Computed values

## Ta-Nb-Mo-Co compound TaNbMo$_2$Co$_{12}$ (P$\bar{6}$m2, hexagonal)
PET-OMat-S (machine-learned potential) results
remark: without LO-TO splitting
maximum zone-center phonon frequency (no LO-TO splitting): 290 1/cm

## Lu$_2$S$_2$Se (P$\bar{3}$m1, trigonal)
PET-OMat-S+D3(BJ) (machine-learned potential) results
remark: without LO-TO splitting
maximum zone-center phonon frequency (no LO-TO splitting): 296 1/cm

## ilmenite-type NbLiO$_3$ (R$\bar{3}$, rhombohedral), +2.4% equibiaxial strain in (0001)
PET-OMat-S (machine-learned potential) results
remark: without LO-TO splitting
maximum zone-center phonon frequency (no LO-TO splitting): 731 1/cm
experimental value: unstrained NbLiO3 (R-3): highest zone-centre phonon 738 cm⁻¹ (powder, Raman scattering)

## WSSe (P-6m2)
PBE+D3(BJ) results
remark: without LO-TO splitting
maximum zone-center phonon frequency (no LO-TO splitting): 424 1/cm
experimental value: WSSe (P3m1): highest zone-centre phonon 422 cm⁻¹ (film, 1 layer, 10 K, Raman)

## Bi$_4$NO$_4$Cl (C2/m, monoclinic)
SevenNet-0 (machine-learned potential) results
remark: without LO-TO splitting
maximum zone-center phonon frequency (no LO-TO splitting): 480 1/cm

## nickel sulfide Ni$_3$S$_2$ (R32, rhombohedral), under biaxial strain of +3% in the (0001) plane, other dimensions fixed
MACE-MPA-0 (machine-learned potential) results
remark: without LO-TO splitting
maximum zone-center phonon frequency (no LO-TO splitting): 255 1/cm
experimental value: unstrained Ni3S2 (R32): highest zone-centre phonon 351 cm⁻¹ (Raman)

## Al$_8$P$_3$As$_5$ (Pm, monoclinic)
GFN1-xTB (tight binding) results
remark: without LO-TO splitting
maximum zone-center phonon frequency (no LO-TO splitting): 417 1/cm

## Ni$_2$GeSi (P2$_1$/m, monoclinic)
MACE-MPA-0 (machine-learned potential) results
remark: without LO-TO splitting
maximum zone-center phonon frequency (no LO-TO splitting): 355 1/cm

## SnSiO$_4$ (Cmmm, orthorhombic), under biaxial strain of +1.6% in the (100) plane, other dimensions fixed
DFT-PBE results
remark: without LO-TO splitting
maximum zone-center phonon frequency (no LO-TO splitting): 764 1/cm

## W-Pt compound WPt (P4/mmm, tetragonal), under uniaxial strain of -1.5% in the [110] direction
DFT-PBE results
remark: without LO-TO splitting
maximum zone-center phonon frequency (no LO-TO splitting): 160 1/cm

## Co-Pd compound Co$_2$Pd (P$\bar{3}$m1, trigonal), -2% equibiaxial strain in (0001)
MEAM (force field) results
remark: without LO-TO splitting
maximum zone-center phonon frequency (no LO-TO splitting): 297 1/cm

## rocksalt SnP, under uniaxial strain of +4.5% in the [001] direction
SCAN results
remark: without LO-TO splitting
maximum zone-center phonon frequency (no LO-TO splitting): 165 1/cm

## alpha-GeTe (R3m), at 4.5 GPa
DFT (LDA) results
remark: without LO-TO splitting
maximum zone-center phonon frequency (no LO-TO splitting): 124 1/cm
experimental value: GeTe (rhombohedral, R3m) at ambient pressure: highest zone-centre phonon 140 cm⁻¹ (A1 mode, Raman)

## Hf-Zr compound Hf$_3$Zr (Pmm2, orthorhombic), -2.4% equibiaxial strain in (010)
DFT-PBEsol results
remark: without LO-TO splitting
maximum zone-center phonon frequency (no LO-TO splitting): 174 1/cm

## Sn$_3$Si$_2$Ge$_5$ (R3m, rhombohedral)
GFN1-xTB (tight binding) results
remark: without LO-TO splitting
maximum zone-center phonon frequency (no LO-TO splitting): 380 1/cm

## 4H-SiC (P63mc), +0.8% uniaxial strain along [1-100]
MACE-MPA-0 (machine-learned potential) results
remark: without LO-TO splitting
maximum zone-center phonon frequency (no LO-TO splitting): 876 1/cm
experimental value: unstrained SiC (3-layer polytype, F-43m): highest zone-centre phonon 795 cm⁻¹ (Raman)